SnSi4C5 (R3m), neutral silicon-on-carbon antisite (Si_{C}) (site 2 of 5), 40-atom cell, from the pure elements by SevenNet-0 (machine-learned potential) => defect formation energy 2.2 eV
(11-20)-oriented GaAlN2 surface (P3m1), 7.9 Å film by HSE06@PBE => ionization energy 6.6 eV
AsTaO4 (Pnna) by DFT-PBE => volume 14 Å³/atom
(100)-oriented ZrNiSi2 surface (Pmn2_1), 3.8 Å film by DFT (LDA) (remark: doubtful: it includes the strain energy of another functional's geometry) => surface energy 1.9 J/m2
CuInW2O8 (C2/c) by DFT (r2SCAN) => mean distance from In to its 6 nearest neighbours 2.166 Å
Pd6ZnAl (P4/mmm) by DFT (r2SCAN) (remark: doubtful) => density of states within about 0.4 eV of the Fermi level 0.725 states/eV per atom
(010)-oriented RhSi surface (P2_1/c), 6.9 Å film by DFT-PBE => work function 4.6 eV
GeSi2C2Sn (P3m1), neutral germanium vacancy defect (Vac_{Ge}), 24-atom cell by DFT (r2SCAN) => mean outward shift of the defect site's first shell of neighbours -0.371 Å, largest shift of a host atom 0.469 Å
(001)-oriented FeMoSi2 surface (P2_1), 4.7 Å film by DFT-PBE (remark: doubtful: it includes the strain energy of another functional's geometry) => surface energy 2.3 J/m2
alpha-alane (AlH3), (11-20)-oriented surface, 6.7 Å film by r2SCAN+D3(BJ) => computed smallest direct gap 3.123 eV; vs experiment: bulk AlH3 (R-3c): optical gap = 3.72 eV (powder, UV-vis diffuse reflectance absorption edge)
Mo4S3Se5 (P3m1), neutral sulfur vacancy defect (Vac_{S}) (site 1 of 3), 36-atom cell, from the pure elements by DFT (r2SCAN) (remark: doubtful: it includes the strain energy of another functional's geometry) => defect formation energy 3.2 eV
SnGe3SSe3 (R3m) by DFT (r2SCAN) => lattice constant a 3.936 Å, lattice constant c 43.16 Å
Rb2Au2I5Cl (Cm) by DFT (r2SCAN) => mean electron mass 0.25 m_e
(001)-oriented CoPd surface (C2/m), 17.5 Å film by DFT-PBEsol => density of states within about 0.2 eV of the Fermi level 1.195 states/eV per atom, spin polarisation near the Fermi level -77.50 %, largest spin moment on one atom 2.040 μB
Ge2SSe (Pmc2_1), two-dimensional structure, 4 layers by rev-vdW-DF2 (remark: doubtful) => ionization energy 4.5 eV; vs experiment: Ge2SSe (alloy, Pnma): ionisation energy = 5.6 eV (XPS)
Ta3MoS8 (Cm) by r2SCAN+rVV10 => density of states within about 0.4 eV of the Fermi level 0.464 states/eV per atom